EuFe2PAs in I4mm, tetragonal (-1.6% strain applied along the [100] axis) was studied in SevenNet-0 (machine-learned potential), where its volume equals 16.2 Å³ per atom.
CsNO in Amm2, orthorhombic was studied in r2SCAN, where its volume equals 21.0 Å³ per atom.
NiPtGeSi in Pm, monoclinic was studied in PBE, where its volume equals 14.5 Å³ per atom.
In the lab, Hf (P63/mmc) at ambient pressure shows a volume of 22.38 Å³/atom (diffraction). Within PBE, hcp Hf (at 1.5 gigapascals) is found to have a volume of 22.3 Å³ per atom.
O3-NaCoO2 in R-3m (+3% uniaxial strain along [1-100]) was studied in PBEsol, where its volume equals 9.4 Å³ per atom.
Experiment gives TaNi2 (I4/mmm) a volume of 13.11 Å³/atom (diffraction). Within PBEsol, TaNi2 in I4/mmm is found to have a volume of 12.8 Å³ per atom.
Within r²SCAN+D3(BJ), NbPtTe4 in P2/m, monoclinic is found to have a volume of 27.0 Å³ per atom.
Within PET-MAD-S 1.6 (machine-learned potential), MoCu5 in R-3c is found to have a volume of 12.3 Å³ per atom.
Sc3InGaN5 in Cm was studied in PET-OMat-S (machine-learned potential), where its volume equals 11.5 Å³ per atom.
In experiments on In6S7 (P21/m) at ambient pressure, the volume is 22.86 Å³/atom (diffraction). Within PET-MAD-S 1.6 (machine-learned potential), In6S7 in P21/m (at 6 GPa) is found to have a volume of 21.0 Å³ per atom.
In the lab, unstrained Cs2SnCl6 (Fm-3m) shows a volume of 30.77 Å³/atom (diffraction). Within r2SCAN, vacancy-ordered double perovskite Cs2SnCl6 (+2.4% (001) biaxial strain) is found to have a volume of 32.8 Å³ per atom.
TiTaC2 in P4/mmm, tetragonal (+2% strain applied along the [100] axis) was studied in WC, where its volume equals 10.6 Å³ per atom.